## Ru4C (ruthenium carbide) in #221
r²SCAN results
Fermi-level density of states: 1.151 states/eV per atom

## TaMoCN in P3m1
LDA (VWN) results
Fermi-level density of states: 0.253 states/eV per atom
⟨vF⟩: 3.490 10⁵ m/s

## YB5C in #99
LDA results
Fermi-level density of states: 0.257 states/eV per atom

## B2NSb in #156, keeping the B2NAs lattice
r²SCAN results
Fermi-level density of states: 0.220 states/eV per atom

## TaSi2 (tantalum silicide) in #70
SCAN results
Fermi-level density of states: 0.282 states/eV per atom

## rock-salt HfC in #225
r²SCAN results
Fermi-level density of states: 0.122 states/eV per atom

## Mn-Co-Ni compound MnCoNi6 in #123
AM05 results
Fermi-level density of states: 1.187 states/eV per atom
spin polarization P close to the Fermi level: -62.79 %
largest atomic spin magnetic moment: 3.064 Bohr magnetons

## β-Co
LDA (VWN) results
Fermi-level density of states: 1.207 states/eV per atom
⟨vF⟩: 3.703 10⁵ m/s
spin polarization P close to the Fermi level: -73.77 %
largest atomic spin magnetic moment: 1.596 Bohr magnetons
experiment: Co (cubic close-packed (fcc), nanocrystalline, Fm-3m): ordered moment 1.8 μB (film, 21.6 nm, for Co, 300 K, SQUID magnetometry)

## Ca2TiRuO6 (calcium titanium ruthenium oxide) in #87, keeping the Sr2TiRuO6 lattice
r²SCAN results
Fermi-level density of states: 0.263 states/eV per atom
spin polarization P close to the Fermi level: -100 %
largest atomic spin magnetic moment: 1.151 Bohr magnetons

## Ba2CuTe3 in P-6
PBE+D3 results
Fermi-level density of states: 1.358 states/eV per atom

## ordered TiSi0.5Ge0.5 in #47
PBE+SOC results
remark: doubtful
Fermi-level density of states: 0.518 states/eV per atom

## ThCr2Si2-type Pd2BaAs2
LDA results
Fermi-level density of states: 0.430 states/eV per atom

## rock-salt TiN, pressure: 12 GPa
PBEsol results
Fermi-level density of states: 0.391 states/eV per atom
⟨vF⟩: 7.591 10⁵ m/s

## simple cubic Bi in Pm-3m
PBE results
Fermi-level density of states: 0.583 states/eV per atom
Voigt–Reuss–Hill shear modulus: 18.51 GPa
polycrystalline Young's modulus (Hill): 48.99 GPa
elastic modulus C11: 120.3 GPa
elastic modulus C12: 9.19 GPa
elastic modulus C44: 6.92 GPa
experiment: Bi (R-3m): shear modulus 12 GPa (cast), Young's modulus 31.7 GPa (in tension)

## CaZrSi2 in Amm2
r²SCAN results
Fermi-level density of states: 0.424 states/eV per atom
⟨vF⟩: 4.514 10⁵ m/s

## Pd-Ag compound PdAg in #187
LDA results
Fermi-level density of states: 0.453 states/eV per atom
⟨vF⟩: 7.023 10⁵ m/s

## α-Ta2C in P-3m1, +2.4% biaxial strain in the (0001) plane
PBEsol results
Fermi-level density of states: 0.250 states/eV per atom
⟨vF⟩: 3.925 10⁵ m/s
energy relative to the unstrained structure: 26.87 meV per atom
average in-plane stress (tensile positive): 12.61 GPa

## Pd3PtGe2Si2 in Pm
r²SCAN results
Fermi-level density of states: 0.219 states/eV per atom

## PtNiSi2 (platinum nickel silicide) in #26, (001)-plane biaxial strain: -2.25%
RPBE results
Fermi-level density of states: 0.243 states/eV per atom

## HfTiGe2 in P21/m
PBE results
Fermi-level density of states: 0.205 states/eV per atom

## Fe-Co-Ni compound Fe2Co3Ni3 in #47
PW91 results
Fermi-level density of states: 0.816 states/eV per atom
spin polarization P close to the Fermi level: -64.64 %
largest atomic spin magnetic moment: 2.697 Bohr magnetons

## Ti-Mo-Al compound TiMoAl6 in #123, +2% axial strain along [001] at fixed cross-section
LDA results
Fermi-level density of states: 0.393 states/eV per atom
σ (uniaxial, tension positive): 5.230 GPa

## cubic NbSrO3
PBE results
remark: doubtful: the k-mesh, or the interpolation on it, may be too coarse
Fermi-level density of states: 0.255 states/eV per atom

## CdAuP3 (cadmium gold phosphide) in #12, (010)-plane biaxial strain: -1%
PBE+D3(BJ) results
Fermi-level density of states: 0.215 states/eV per atom

## SrCuNiAs2 (strontium copper nickel arsenide) in #119, +3% axial strain along [100] at fixed cross-section
PBEsol results
Fermi-level density of states: 0.393 states/eV per atom
energy relative to the unstrained structure: 7.867 meV per atom
σ (uniaxial, tension positive): 4.619 GPa

## ordered InP0.5Sb0.5 in #160
PBE results
Fermi-level density of states: 0.028 states/eV per atom

## L11 CuNi in #166
r2SCAN+rVV10 results
Fermi-level density of states: 0.747 states/eV per atom
⟨vF⟩: 4.084 10⁵ m/s

## Nb2Se5 (niobium selenide) in #65
PBEsol results
remark: doubtful
Fermi-level density of states: 0.861 states/eV per atom

## Mg-Li-Ir-In compound Mg2LiIr3In2 in #115
PBEsol results
Fermi-level density of states: 0.251 states/eV per atom

## PtCo3GeSi3 in Pm, +1.2% biaxial strain in the (001) plane
vdW-DF-cx results
Fermi-level density of states: 0.366 states/eV per atom

## Ir-Pd compound IrPd3 in #187, pressure: 2 GPa
LAK results
Fermi-level density of states: 1.651 states/eV per atom

## SnSeTe in #156, pressure: 2 GPa
LDA results
Fermi-level density of states: 0.500 states/eV per atom
⟨vF⟩: 8.013 10⁵ m/s